Calculated properties

compound; symmetry; case; theory; total magnetic moment per atom [Bohr magnetons per atom]; expt.
tetragonal Pd2Pt2CoNi; P4mm, No. 99; superlattice period 1 + 1; DFT-PBEsol; 0.70; -
zircon-type YCrO4; -; -; vdW-DF-cx; 0.16; -
cubic Fe2NiGa; F-43m, No. 216; -; DFT-PBEsol; 1.19; saturation moment per atom 1.222 μB (inverse Heusler, Hg2CuTi type, SQUID magnetometry)
tetragonal MnCoZn2; P4/mmm, No. 123; -; DFT (LDA); 1.03; -
rhombohedral CoPdMn2; R-3m, No. 166; -; BEEF-vdW; 2.33; -
rhombohedral KEuO2; R-3m, No. 166; -; MS-PBEl; 1.50; -
orthorhombic Ni2Pd2Au; Pmmn, No. 59; superlattice period 2 + 2; DFT-PBEsol; 0.39; -
rhombohedral VSe2; R3m, No. 160; -; r2SCAN+D3(BJ); 0.35; -
orthorhombic ScWFe; Imma, No. 74; -; DFT (r2SCAN); 0.32; -
monoclinic Eu2Li2Te2HF; P21/m, No. 11; superlattice period 2 + 2; mBEEF; 1.75; -
orthorhombic MnIr5; Cmmm, No. 65; -; DFT (r2SCAN); 0.35; -
rhombohedral CsGdS2; R-3m, No. 166; -; DFT (r2SCAN); 1.75; -